Simulation summary

crystal; symmetry; case; functional; remark; result; experiment
Pt2Si; P63/mmc; -; SevenNet-l3i5 (machine-learned potential); -; ΔH_f -0.48 eV/atom; Pt2Si (I4/mmm): formation enthalpy = -190 kJ/mol (298.15 K, calorimetry)
GeTe; P63/mmc; -; DFT-HSE06; -; theoretical energy gap 0.00 eV; GeTe (distorted rock salt, R3m): band gap = 0.6 eV
LaKAs; Imm2; under 4 GPa; DFT-r2SCAN; -; "distance from arsenic to the furthest atom in its first coordination sphere 3.351 Å; volume change -9.294 %"; -
IrLi2AgH6; P-3m1; +1% biaxial strain parallel to (0001); DFT-PBEsol; -; mean atomic volume 10.5 Å³/atom; -
MgCsP; P4/nmm; -; B3LYP; -; theoretical E_g^dir 2.558 eV; -
Ni4TiZrHfAs3P; Pm; -2% biaxial strain parallel to (001); MACE-MPA-0 (machine-learned potential); -; mean atomic volume 15.0 Å³/atom; -
MnRu2Zn; Fm-3m; -; DFT-PBEsol; not the ground state; "C12 219.1 GPa; C44 147.5 GPa; maximum local spin moment 2.425 μB; ν_VRH 0.357; polycrystalline P-wave velocity 5.667 km/s; v_t (polycrystal) 2.672 km/s"; -
zincblende BeTe; -; [110] axis strained uniaxially by +2.4%; GAM; -; "hole eff. mass (directional harmonic avg.) 0.288 m₀; energy relative to the unstrained structure 3.721 meV/atom; uniaxial stress σ (positive in tension) 2.124 GPa"; -
Li5NI2; Immm; on the lattice of Li5NBr2; DFT-r2SCAN; -; electron effective mass 0.39 m₀; -
TaBaO3; Pm-3m; -; OFR2; -; density of states within about 0.2 eV of the Fermi energy 0.234 states/eV per atom; -
C6Al2Cl10N2S4; P-1; under 1 GPa; r²SCAN+D4; doubtful; hole eff. mass (directional harmonic avg.) 2.971 m₀; -
Ru2NiSnSi2; P4/mmm; on the lattice of Ru2NiGeSi2; rMS-RPBEl; -; density of states within about 0.2 eV of the Fermi energy 0.344 states/eV per atom; -
Ga4Pb4GeS12; P-421c; +1.2% biaxial strain parallel to (001); DFT-PBEsol; without LO-TO splitting; highest phonon wavenumber at q = 0 (without LO–TO splitting) 393 1/cm; -
NbWSeTe3; P3m1; +2.25% [1-100]/[11-20] shear strain; r²SCAN+rVV10; -; "density of states within about 0.4 eV of the Fermi energy 0.459 states/eV per atom; energy relative to the unstrained structure 1.514 meV/atom; τ 0.839 GPa"; -
Hg3PbS2Se2; Fmm2; -; DFT-PBEsol; -; "hole eff. mass (directional harmonic avg.) 1.022 m₀; G_VRH 5.46 GPa; isotropic Young's modulus in the Voigt–Reuss–Hill (VRH) scheme 15.76 GPa; ν_VRH 0.444; polycrystalline P-wave velocity 2.715 km/s"; -
PbSnTe2; P4/mmm; -; DFT-r2SCAN; -; theoretical E_g^dir 0.229 eV; -
Zn4Fe5Si; P4/mmm; -; DFT-PBEsol; -; ΔH_f -0.08 eV/atom; -
Al5GaInP7; R3m; -; r²SCAN+SOC; doubtful: it includes the strain energy of another functional's geometry; ΔH_f -0.65 eV/atom; -
Cd6SSeTe4; P3m1; -; MACE-MPA-0 (machine-learned potential); -; frequency of the lowest Γ-point optical mode (negative values denote imaginary frequencies) 17.97 1/cm; -
TiPbTeO6; P-6c2; -; DFT-PBEsol; -; "frequency of the lowest Γ-point optical mode (negative values denote imaginary frequencies) 57.69 1/cm; average ε_∞ 5.178; long-wavelength index of refraction (isotropic average) 2.276"; -
CuMn5Pt6; C2/m; -; DFT-HSE06; "not the ground state; doubtful: it includes the strain energy of another functional's geometry"; ΔH_f -0.53 eV/atom; -
C38-type AlMnGe; -; -; TASK; -; net magnetic moment μ 0.99 μB/atom; saturation moment per atom = 0.567 μB (Cu2Sb type)
MgGeS3; C2/c; -; MACE-MPA-0 (machine-learned potential); -; mean atomic volume 21.4 Å³/atom; -
GaNiW4S8; F-43m; -; PET-OMat-S (machine-learned potential); -; ΔH_f -0.57 eV/atom; -
PuS; P63/mmc; started as NiAs type; SevenNet-0 (machine-learned potential); doubtful: it relaxed to a cell whose proportions differ from the given one's by over 8%; bulk modulus B 62 GPa; PuS (Fm-3m): bulk modulus = 119 GPa
Pb4SiC3; P-6m2; -; rev-vdW-DF2; -; density of states within about 0.2 eV of the Fermi energy 0.568 states/eV per atom; -
NiCoFe2B4; Amm2; -0.5% biaxial strain parallel to (010); DFT-PBEsol; -; "density of states within about 0.2 eV of the Fermi energy 0.372 states/eV per atom; degree of spin polarisation around E_F -12.32 %; maximum local spin moment 0.734 μB; energy relative to the unstrained structure 0.575 meV/atom; average of the two in-plane principal stresses (tension taken as positive) -2.486 GPa"; -
CuY3S6; P-1; -; TPSSh; -; theoretical E_g^dir 0.806 eV; -
TlSr3; P4/mmm; -; r²SCAN+D3(BJ); -; theoretical energy gap 0.00 eV; -
SnIn3Ag2Zr2; Fmmm; -; DFT-r2SCAN; -; ΔH_f -0.31 eV/atom; -
NbPt2; Fd-3m; -; rSCAN; doubtful: it includes the strain energy of another functional's geometry; ΔH_f -0.30 eV/atom; -
chloranil (C6Cl4O2); -; -1.5% biaxial strain parallel to (001); DSH; -; theoretical energy gap 4.30 eV; -